First-principles data

compound & symmetry & case & functional & remark & volume [Å³ per atom] & observed \\
\hline
ZnBa$_{2}$O$_{3}$ & C2/c & - & PBEsol & - & 17.0 & volume 17.36 Å³/atom (diffraction) \\
Ga$_{3}$AlP$_{2}$Sb$_{2}$ & Pm & - & LDA & - & 23.6 & - \\
Lu$_{2}$CCl$_{2}$ & R$\bar{3}$m & at 4.5 GPa & r2SCAN+D3(BJ) & - & 18.5 & - \\
PtNi & R$\bar{3}$m & +0.75% biaxial strain in the (10-10) plane & CHGNet 0.3.0 (machine-learned potential) & - & 13.6 & - \\
SiP (silicon phosphide) & R3m & - & LDA & - & 19.5 & SiP (Cmc21): volume 20.64 Å³/atom (293 K, diffraction) \\
VCuRh$_{2}$ & Fm$\bar{3}$m & - & r2SCAN+SOC & - & 13.0 & - \\
BaBi & P-6m2 & - & PBEsol & - & 43.8 & - \\
Ga$_{7}$Cu & Fm$\bar{3}$m & - & PBEsol & - & 16.5 & - \\
ReRb$_{2}$CsO$_{4}$ & I$\bar{4}$ & +0.8% biaxial strain in the (001) plane & r2SCAN & - & 22.1 & - \\
MgHg2ZnSe4 & R3m & +2.4% uniaxial strain along [0001] & PBEsol & - & 26.7 & - \\
MgTl$_{2}$GeS$_{4}$ & I$\bar{4}$2m & - & LDA & - & 22.7 & - \\
CoTiGe & P$\bar{6}$2m & - & r2SCAN & doubtful & 13.5 & - \\
Fe6Ni3Si2Ge & Imm2 & - & r2SCAN & - & 11.3 & - \\
CdZnSSe & Pmm2 & - & r2SCAN & - & 23.9 & - \\
HfRu2In & Fm-3m & - & rev-vdW-DF2 & - & 16.8 & - \\
10H-silicon carbide & P3m1 & at 12 GPa & PBEsol & - & 9.8 & SiC (P3m1) at ambient pressure: volume 10.34 Å³/atom (diffraction) \\